First-principles data

At the PBEsol level, trigonal GaB$_{2}$P$_{3}$ (P3m1, #156) (under biaxial strain of -0.8% in the (0001) plane) shows a volume of 14.0 Å³ per atom.
When MoIr (Pmma) is measured, the volume is 14.64 Å³/atom (diffraction). According to PET-OMat-S (machine-learned potential), tetragonal MoIr (P4/mmm, #123) has a volume of 15.0 Å³ per atom.
At the r2SCAN+SOC level, tetragonal Mg$_{2}$ScPd$_{3}$ (P4/mmm, #123) (under uniaxial strain of -1.5% in the [110] direction) shows a volume of 16.4 Å³ per atom.
At the PET-MAD-S 1.6 (machine-learned potential) level, tetragonal Rb$_{2}$CaF$_{4}$ (I4/mmm, #139) shows a volume of 19.6 Å³ per atom.
According to LDA, B2SiGe3P2 (C2) has a volume of 15.8 Å³ per atom.
At the MEAM (force field) level, hexagonal MnCo$_{5}$ (P$\bar{6}$2m, #189) shows a volume of 11.1 Å³ per atom.
When unstrained AlAsO4 (P3121) is measured, the volume is 13.68 Å³/atom (diffraction). According to r2SCAN, tetragonal AlAsO$_{4}$ (I$\bar{4}$, #82) (under biaxial strain of +1% in the (001) plane) has a volume of 16.6 Å³ per atom.
Experimentally, GaN (P63mc) has a volume of 11.52 Å³/atom (diffraction). At the r2SCAN level, zinc-blende GaN (F-43m) shows a volume of 11.4 Å³ per atom.
At the PET-OMAD-S+D3(BJ) (machine-learned potential) level, orthorhombic C$_{3}$S$_{2}$ (Cmce, #64) (P = 2 GPa) (remark: doubtful: it relaxed to a cell whose proportions differ from the given one's by over 8%) shows a volume of 15.8 Å³ per atom.
At the SCAN+rVV10 level, orthorhombic Hf$_{2}$NiAl (Pmm2, #25) shows a volume of 16.9 Å³ per atom.
According to HISS, orthorhombic In$_{4}$NPAs$_{2}$ (Amm2, #38) has a volume of 23.6 Å³ per atom.
According to PBEsol, Cd2Mg3ZnS6 (P1) has a volume of 22.6 Å³ per atom.
According to HSE06, rhombohedral Pb$_{7}$Se$_{6}$Te (R3m, #160) has a volume of 39.6 Å³ per atom.
At the HISS level, tetragonal CaAgZnSi$_{2}$ (I$\bar{4}$m2, #119) shows a volume of 18.5 Å³ per atom.
According to SOGGA, cubic NbRhCo$_{4}$ (F$\bar{4}$3m, #216) has a volume of 11.8 Å³ per atom.
Experiment gives TaIr3 (Pm-3m) at ambient pressure a volume of 14.67 Å³/atom (diffraction). At the HSE06 level, Cu3Au-type TaIr$_{3}$ (P = 4 GPa) shows a volume of 14.5 Å³ per atom.